Compound	Symmetry	Case	expt.	Theory	Remark	Result
zinc-blende AlAs	F4̄3m	-	volume 22.67 Å³/atom (diffraction)	DFT (PBEsol)	-	average volume per atom 22.9 Å^3/atom
Ta₃TiC₄	P4/mmm	-	-	PET-OMAD-S (machine-learned potential)	-	elastic stiffness constant C44 123.8 GPa; Poisson's ratio ν_H in the Hill approximation 0.261; longitudinal wave velocity of the polycrystalline aggregate 6.467 km s⁻¹; isotropic aggregate V_S 3.676 km s⁻¹; Debye characteristic temperature from elastic data 552.0 K
L10 NiCu	-	-	-	DFT (PBEsol)	-	ρ_ab (phonon-limited, 300 K) 3.968 μΩ cm; c-axis electron-phonon resistivity at 300 K 4.276 μΩ cm; total EPC strength λ 0.124; electron mean free path at 300 K 18.97 nm
rock-salt TiC	-	+1.6% (110) biaxial strain, out-of-plane dimension fixed	-	DFT (PBEsol)	without LO-TO splitting	highest Γ-point phonon frequency 524 cm⁻¹
VMoC	I4̄m2	-	-	DFT (PBEsol)	-	K_0 231 GPa
CsCl-type YAu	-	-	a = 3.559 Å (diffraction)	DFT (PBEsol)	-	density ρ 10.61 g cm⁻³; mean distance to the closest neighbouring atom 3.075 angstrom; a 3.550 angstrom; mean distance between the gold site and the 8 closest atoms 3.075 angstrom
rutile SnO2	P42/mnm	-	volume 11.91 Å³/atom (diffraction)	DFT (PBE)	-	average volume per atom 13.0 Å^3/atom
zinc-blende GaAs	F-43m	+2.25% shear strain between [110] and [001]	-	DFT (PBEsol)	-	mean distance to the closest neighbouring atom 2.453 angstrom; shortest bond length from As to its first coordination sphere 2.453 angstrom; d_max from As to its first coordination shell 2.475 angstrom
Ga2PSb	I-42d	-	-	DFT (PBEsol)	-	density ρ 5.079 g cm⁻³; mean distance to the closest neighbouring atom 2.437 angstrom; a 5.777 angstrom; unit cell dimension c 11.45 angstrom; mean distance between the antimony site and the 4 closest atoms 2.628 angstrom
ZnAlInSe4	I-4	-	-	rev-vdW-DF2	-	harmonic mean of the directional hole effective masses 0.307 m₀; ZnIn₂Se₄–ZnAl₂Se₄ mixing energy (I4̄ endmembers as reference) 0.636 meV per atom
TaRu₂Al	P4/mmm	-	-	DFT (PBEsol)	-	Debye characteristic temperature from elastic data 449.4 K
Mo3Ru2Al	P4/mmm	on the lattice of Ta3Ru2Al	-	DFT (r2SCAN)	-	electronic density of states near the Fermi level (within about 0.2 eV) 1.030 states/eV per atom; direction-averaged Drude plasma frequency 4.561 eV; ab-plane unscreened plasma frequency 5.362 eV; ħω_p,c 2.212 eV; mean ρ_0 × λ over crystal directions 9.024 10⁻¹⁶ Ω m²; resistivity–mean free path product in the basal plane 6.497 10⁻¹⁶ Ω m²
BaAgTeF	P4/nmm	-	-	DFT-LDA	-	electron effective mass m* 0.25 m₀
wurtzite BN	-	at 10 GPa	BN (cubic, F-43m) at ambient pressure: shear modulus 405 GPa (polycrystal, 298 K, binderless sintered, grain size 2-12 um); BN (hexagonal, P63/mmc) at ambient pressure: Young's modulus 85.91 GPa (ceramic, 296 K, hot-pressed, anisotropic, parallel direction)	DFT (PBEsol)	-	harmonic mean of the directional hole effective masses 0.693 m₀; G_Hill 405.4 GPa; VRH-averaged elastic modulus E 921.1 GPa; elastic stiffness constant C11 1011 GPa; elastic stiffness constant C12 166.8 GPa
ordered Mg₀.₅Zn₀.₅O	P3m1	-	-	PET-OMat-S (machine-learned potential)	-	average volume per atom 12.3 Å^3/atom
BaAg₂As₂	I4/mmm	-	-	DFT (PBEsol)	-	product of resistivity and electron mean free path along the c direction 16.98 10⁻¹⁶ Ω m²
α-Ta	-	-	a = 3.31 Å (bcc), density 16.6 g/cm³ (bulk)	DFT (PBEsol)	-	a 3.282 angstrom; density ρ 17.00 g cm⁻³; mean distance to the closest neighbouring atom 2.843 angstrom; average distance between Ta and its 8 nearest neighbours 2.843 angstrom
LuVS₄	I4₁/amd	-	-	DFT (r2SCAN)	-	formation energy -1.37 eV atom⁻¹
rock-salt SrTe	Fm3̄m	-	-	r2SCAN+D3(BJ)	-	average volume per atom 37.1 Å^3/atom
C15 ZrMo₂	-	+2.4% (001) biaxial strain	-	DFT (PBEsol)	-	electronic density of states near the Fermi level (within about 0.2 eV) 0.573 states/eV per atom; direction-averaged Drude plasma frequency 5.006 eV; ab-plane unscreened plasma frequency 5.055 eV; ħω_p,c 4.906 eV; mean ρ_0 × λ over crystal directions 11.71 10⁻¹⁶ Ω m²; resistivity–mean free path product in the basal plane 11.54 10⁻¹⁶ Ω m²
Hf2CP	R-3m	-	-	optB88-vdW	-	average volume per atom 15.2 Å^3/atom
InAuPdSn	P3m1	-	-	DFT (r2SCAN)	-	resistivity ρ at 300 K 14.4 μΩ cm
cubic Na₂S	-	-	-	hybrid DFT (HSE06)	-	calculated electronic band gap 3.54 eV
TiMoN	R3m	at the lattice parameters of TiMoC	-	DFT (PBEsol)	-	electronic density of states near the Fermi level (within about 0.2 eV) 0.563 states/eV per atom; mean magnitude of the group velocity on the Fermi surface 3.489 10⁵ m/s; direction-averaged Drude plasma frequency 3.977 eV; ab-plane unscreened plasma frequency 4.089 eV; ħω_p,c 3.744 eV; mean ρ_0 × λ over crystal directions 12.06 10⁻¹⁶ Ω m²